rhombohedral Pt5Ni3 (R-3m) | SevenNet-0 (machine-learned potential) | shear modulus (Hill average): 68.71 GPa | Young's modulus (Hill average): 188.7 GPa | elastic constant C11: 370.0 GPa | elastic constant C12: 205.4 GPa | elastic constant C13: 181.0 GPa | elastic constant C33: 361.5 GPa
tetragonal Li2RaSiSe4 (I-42m), keeping the Li2RaGeSe4 lattice | PET-MAD-S 1.6 (machine-learned potential) | shear modulus (Hill average): 15.40 GPa | Young's modulus (Hill average): 39.65 GPa | elastic constant C11: 49.72 GPa | elastic constant C12: 23.86 GPa | elastic constant C13: 23.54 GPa | elastic constant C33: 39.95 GPa
triclinic Ag2C3S3 (P-1) | PET-OMAD-S (machine-learned potential) | shear modulus (Hill average): 13.39 GPa | Young's modulus (Hill average): 35.32 GPa | Poisson's ratio (Hill average): 0.319 | longitudinal speed of sound in a polycrystal: 3.477 km/s | transverse speed of sound in a polycrystal: 1.792 km/s | elastic Debye temperature: 230.9 K
rhombohedral ordered Cd0.25Hg0.75S (R3m) | Stillinger-Weber (force field) | shear modulus (Hill average): 27.98 GPa | Young's modulus (Hill average): 73.64 GPa | elastic constant C11: 107.2 GPa | elastic constant C12: 47.57 GPa | elastic constant C13: 44.63 GPa | elastic constant C33: 111.5 GPa
orthorhombic Pt10PbGe (Pmmm) | PET-MAD-S 1.6 (machine-learned potential) | shear modulus (Hill average): 38.17 GPa | Young's modulus (Hill average): 107.4 GPa | Poisson's ratio (Hill average): 0.407 | longitudinal speed of sound in a polycrystal: 3.539 km/s | transverse speed of sound in a polycrystal: 1.404 km/s | elastic Debye temperature: 188.2 K
orthorhombic LuAuOS (Cmme) | SevenNet-0 (machine-learned potential) | shear modulus (Hill average): 27.07 GPa | Young's modulus (Hill average): 74.06 GPa | Poisson's ratio (Hill average): 0.368 | longitudinal speed of sound in a polycrystal: 3.562 km/s | transverse speed of sound in a polycrystal: 1.629 km/s | elastic Debye temperature: 212.2 K
trigonal KNaMnCl6 (P312) | DFT (PBEsol) | shear modulus (Hill average): 4.52 GPa | Young's modulus (Hill average): 12.11 GPa | elastic constant C11: 23.12 GPa | elastic constant C12: 14.54 GPa | elastic constant C13: 8.80 GPa | elastic constant C33: 12.65 GPa
trigonal ordered Cs0.5K2.5P (P3m1), keeping the RbK5P2 lattice | r2SCAN meta-GGA | shear modulus (Hill average): 6.74 GPa | Young's modulus (Hill average): 17.88 GPa | elastic constant C11: 27.54 GPa | elastic constant C12: 15.20 GPa | elastic constant C13: 7.62 GPa
Ba2Pd2Al (Fdd2) | PET-OMat-S (machine-learned potential) | shear modulus (Hill average): 12.65 GPa | Young's modulus (Hill average): 34.23 GPa | Poisson's ratio (Hill average): 0.353 | longitudinal speed of sound in a polycrystal: 3.023 km/s | transverse speed of sound in a polycrystal: 1.440 km/s | elastic Debye temperature: 158.8 K
tetragonal YScGa6 (P4/mmm) | PET-MAD-S 1.6 (machine-learned potential) | shear modulus (Hill average): 45.62 GPa | Young's modulus (Hill average): 109.9 GPa | elastic constant C11: 126.5 GPa | elastic constant C12: 29.61 GPa | elastic constant C13: 30.02 GPa | elastic constant C33: 125.4 GPa
BaAgBi (P63/mmc) | DFT (PBEsol) | shear modulus (Hill average): 24.84 GPa | Young's modulus (Hill average): 61.66 GPa | elastic constant C11: 94.19 GPa | elastic constant C12: 35.84 GPa | elastic constant C13: 21.03 GPa | elastic constant C33: 44.23 GPa
Pr2Zr2O5S2 (I4/mmm) | MACE-MPA-0 (machine-learned potential) | shear modulus (Hill average): 41.29 GPa | Young's modulus (Hill average): 111.2 GPa | elastic constant C11: 203.8 GPa | elastic constant C12: 82.07 GPa | elastic constant C13: 92.87 GPa | elastic constant C33: 150.8 GPa
hexagonal BaAuP (P-6m2) | PET-OMat-S (machine-learned potential) | shear modulus (Hill average): 30.72 GPa | Young's modulus (Hill average): 79.02 GPa | elastic constant C11: 120.6 GPa | elastic constant C12: 46.26 GPa | elastic constant C13: 38.41 GPa | elastic constant C33: 80.41 GPa
Cs2NaTbCl6 (Fm-3m) | PBEsol+U+D3(BJ) | shear modulus (Hill average): 13.49 GPa | Young's modulus (Hill average): 34.22 GPa | elastic constant C11: 53.48 GPa | elastic constant C12: 10.23 GPa | elastic constant C44: 9.74 GPa | largest spin moment on one atom: 5.950 μB
trigonal Cs2LiRhF6 (P-3m1) | DFT (PBEsol) | shear modulus (Hill average): 9.78 GPa | Young's modulus (Hill average): 26.14 GPa | elastic constant C11: 45.80 GPa | elastic constant C12: 20.03 GPa | elastic constant C13: 10.76 GPa
cubic potassium tantalate, P4mm before relaxation | r2SCAN meta-GGA | shear modulus (Hill average): 134.9 GPa | Young's modulus (Hill average): 333.5 GPa | elastic constant C11: 462.7 GPa | elastic constant C12: 83.94 GPa | elastic constant C44: 107.3 GPa; vs measured: shear modulus = 124 GPa, Young's modulus = 316 GPa, C11 = 431 GPa (cubic, single crystal, 298 K), C12 = 103 GPa (cubic, single crystal, 298 K), C44 = 109 GPa (at room temperature)
orthorhombic magnesium metagermanate (Pnma), keeping the MgSiO3 lattice | DFT (PBEsol) | shear modulus (Hill average): 156.3 GPa | Young's modulus (Hill average): 404.7 GPa | Poisson's ratio (Hill average): 0.295 | longitudinal speed of sound in a polycrystal: 9.562 km/s | transverse speed of sound in a polycrystal: 5.156 km/s; vs measured: unstrained MgGeO3 (ilmenite structure, R-3): longitudinal speed of sound = 7.97 km/s (polycrystal), transverse speed of sound = 4.21 km/s (polycrystal)
triclinic CuAgCdSnSe2Te2 (P1) | PET-MAD-S 1.6 (machine-learned potential) | shear modulus (Hill average): 16.04 GPa | Young's modulus (Hill average): 43.20 GPa | Poisson's ratio (Hill average): 0.347 | longitudinal speed of sound in a polycrystal: 3.424 km/s | transverse speed of sound in a polycrystal: 1.658 km/s | elastic Debye temperature: 180.5 K
tetragonal FeMnAl2 (P4/mmm) | SevenNet-0 (machine-learned potential) | shear modulus (Hill average): 67.78 GPa | Young's modulus (Hill average): 176.6 GPa | elastic constant C11: 198.8 GPa | elastic constant C12: 119.3 GPa | elastic constant C13: 131.9 GPa | elastic constant C33: 176.2 GPa
tetragonal Fe2PtNiN (P4/mmm) | MACE-MPA-0 (machine-learned potential) | shear modulus (Hill average): 76.86 GPa | Young's modulus (Hill average): 198.9 GPa | elastic constant C11: 245.8 GPa | elastic constant C12: 95.82 GPa | elastic constant C13: 117.9 GPa | elastic constant C33: 306.4 GPa
orthorhombic AgCa2GaS4 (Pmn21) | PET-MAD-S 1.6 (machine-learned potential) | shear modulus (Hill average): 5.67 GPa | Young's modulus (Hill average): 16.04 GPa | Poisson's ratio (Hill average): 0.413 | longitudinal speed of sound in a polycrystal: 3.510 km/s | transverse speed of sound in a polycrystal: 1.350 km/s | elastic Debye temperature: 154.4 K
orthorhombic Li2SnS2Se (Cmc21) | PET-OMAD-S+D3(BJ) (machine-learned potential) | shear modulus (Hill average): 13.50 GPa | Young's modulus (Hill average): 35.90 GPa | Poisson's ratio (Hill average): 0.329 | longitudinal speed of sound in a polycrystal: 3.886 km/s | transverse speed of sound in a polycrystal: 1.960 km/s | elastic Debye temperature: 234.6 K
tetragonal RhPdP (P4/nmm), keeping the RhPdAs lattice | SevenNet-l3i5 (machine-learned potential) | shear modulus (Hill average): 21.38 GPa | Young's modulus (Hill average): 59.99 GPa | elastic constant C11: 129.7 GPa | elastic constant C12: 88.22 GPa | elastic constant C13: 74.02 GPa | elastic constant C33: 204.2 GPa
orthorhombic PbSiGe2 (Amm2) | PET-OMat-S (machine-learned potential) | shear modulus (Hill average): 27.03 GPa | Young's modulus (Hill average): 68.47 GPa | Poisson's ratio (Hill average): 0.267 | longitudinal speed of sound in a polycrystal: 3.827 km/s | transverse speed of sound in a polycrystal: 2.159 km/s | elastic Debye temperature: 237.6 K